DFT results

1. AgLiZnTe2 [P3m1], with the lattice vectors of NaLiZnTe2: HSE06 calculated smallest direct gap 1.445 eV
2. LiGaSe2 [P-4m2]: LMBJ calculated smallest direct gap 2.468 eV [observed: LiGaSe2 (Pna21): band gap = 3.66 eV (at 80 K, from the optical absorption edge, on a single crystal)]
3. CaSnSe2 [R-3m], with the lattice vectors of SrSnSe2: HSE12 calculated smallest direct gap 1.741 eV
4. GeSH2 [Cm]: r²SCANh calculated smallest direct gap 3.435 eV
5. CuIrGeS4 [Imma]: DD-RSH-CAM calculated smallest direct gap 1.481 eV
6. CaZn2O3 [P31m]: SOGGA calculated smallest direct gap 1.422 eV
7. Pb4CdSe5 [I4/m]: HSE06 calculated smallest direct gap 1.348 eV
8. AlBP2 [P3m1], P = 3 GPa: HSE06 calculated smallest direct gap 2.233 eV